{"compound": "manganese sulfide", "space_group": "R-3m", "system": "biaxial ε∥ = +0.8%, (0001) plane", "method": "SevenNet-0 (machine-learned potential)", "energy relative to the unstrained cell [meV/atom]": 0.733, "mean in-plane stress, positive in tension [GPa]": 0.865}
{"compound": "Mg2ZnO3", "space_group": "P-3m1", "method": "r²SCAN+D4", "lowest optical phonon at the zone centre (negative if imaginary) [cm⁻¹]": 144.2, "mean electronic relative permittivity": 3.447, "long-wavelength refractive index (mean over directions)": 1.857, "birefringence (extraordinary less ordinary index)": -0.017}
{"compound": "Cu3Se2", "space_group": "P-421m", "system": "biaxial ε∥ = +0.75%, (001) plane", "measured": "unstrained Cu3Se2 (P-421m): volume = 17.56 Å³/atom (diffraction)", "method": "DFT (PBEsol)", "volume [Å³ per atom]": 17.0}
{"compound": "CdZn3Se3Te", "space_group": "Cm", "system": "uniaxially strained by -1.2% along [010]", "method": "DFT (PBE)", "volume [Å³ per atom]": 26.7}
{"compound": "AlYO3", "space_group": "P3m1", "method": "DFT (PBE)", "calculated smallest direct gap [eV]": 3.148}
{"compound": "Rb2KCrF6", "space_group": "Fm-3m", "system": "with the lattice vectors of Rb2AgCrF6", "method": "DFT (PBE)", "shear modulus (Hill average) [GPa]": 21.13, "Young's modulus (Hill average) [GPa]": 55.83, "elastic constant C11 [GPa]": 111.7, "elastic constant C12 [GPa]": 22.16, "elastic constant C44 [GPa]": 12.11, "largest spin moment on one atom [μB]": 2.798}
{"compound": "GeSb2Se4", "system": "isolated sheet, uniaxially strained in-plane by +1%, normal to a shortest lattice vector", "method": "RPBE", "remark": "doubtful", "ionization potential [eV]": 4.73}
{"compound": "1T-hafnium diselenide", "space_group": "P-3m1", "system": "biaxial ε∥ = -1%, (0001) plane", "measured": "unstrained HfSe2 (1T, P-3m1): smallest direct gap = 2.02 eV (reflectivity)", "method": "PBE+D3(BJ)", "remark": "doubtful: the gap is so narrow that the bands may be crossed or inverted", "calculated smallest direct gap [eV]": 1.239}
{"compound": "Li2TaNbO6", "space_group": "R-3", "system": "biaxial ε∥ = +2%, (0001) plane", "method": "mBJ", "mean electron mass [electron masses]": 0.78}
{"compound": "strontium stannate", "space_group": "Imma", "system": "-4.5% biaxial strain in (001), no Poisson relaxation", "method": "PET-OMat-S (machine-learned potential)", "energy relative to the unstrained cell [meV/atom]": 61.21, "mean in-plane stress, positive in tension [GPa]": -17.57}
{"compound": "Ge4Si", "space_group": "Imma", "system": "-1.5% biaxial strain in the (010) plane", "method": "DFT (PBEsol)", "longest distance from Ge to its first shell of neighbours [Å]": 2.443, "strain normal to the (010) plane [%]": 0.788}
{"compound": "double perovskite Ba2CaTeO6", "system": "P = 6 GPa", "method": "DFT (PBEsol)", "mean electronic relative permittivity": 4.033}
{"compound": "β-lithium phosphate", "system": "biaxial ε∥ = +0.75%, (100) plane", "method": "DFT (PBE)", "static permittivity": 5.8}
{"compound": "Ti2TaNbO8", "space_group": "C2/m", "method": "MACE-MPA-0 (machine-learned potential)", "remark": "without LO-TO splitting", "top optical phonon [cm⁻¹]": 611}
{"compound": "TaNBr", "system": "isolated sheet", "method": "DFT (PBE)", "density of states within about 0.2 eV of the Fermi level [states/eV per atom]": 1.054}
{"compound": "L12 Ni3Ge", "space_group": "Pm-3m", "method": "DFT (PBE)", "mean Fermi velocity [10⁵ m/s]": 1.625}
{"compound": "Sr2WO4", "space_group": "I4/mmm", "system": "P = 6 GPa", "method": "DFT (PBEsol)", "volume [Å³ per atom]": 13.5}
{"compound": "TiIrCoAl", "space_group": "P4mm", "method": "DFT (PBEsol)", "remark": "doubtful", "mean Fermi velocity [10⁵ m/s]": 2.432, "Drude plasma energy (along c) [eV]": 1.784, "resistivity times mean free path, ρλ (along c) [10⁻¹⁶ Ω m²]": 48.23}
{"compound": "Hf9Zr", "space_group": "P-6m2", "method": "PET-MAD-S 1.6 (machine-learned potential)", "energy of formation [eV per atom]": 0.00}
{"compound": "magnesium titanate", "space_group": "C2/m", "method": "DFT (PBE)", "mean electron mass [electron masses]": 3.00}
{"compound": "zinc-blende cadmium selenide", "system": "uniaxially strained by -3% along [001]", "measured": "unstrained CdSe (P63mc): volume = 28.05 Å³/atom (diffraction)", "method": "vdW-DF-C09", "volume [Å³ per atom]": 28.4}
{"compound": "alpha-silicon nitride", "measured": "optical gap = 5.6 eV (powder, diffuse reflectance edge)", "method": "revPBE+D3(BJ)", "calculated smallest direct gap [eV]": 4.828}
{"compound": "silver indium sulfide", "space_group": "I4/mcm", "measured": "AgInS2 (chalcopyrite, I-42d): band gap = 1.87 eV (300 K)", "method": "WC", "remark": "doubtful: the gap is so narrow that the bands may be crossed or inverted", "calculated band gap [eV]": 0.05}
{"compound": "Zn2PBr", "system": "sheet, -1.5% uniaxial strain along a shortest lattice vector", "method": "PBEsol+D3", "energy relative to the unstrained cell [meV/atom]": 1.404, "uniaxial stress, positive in tension [N/m]": -0.930}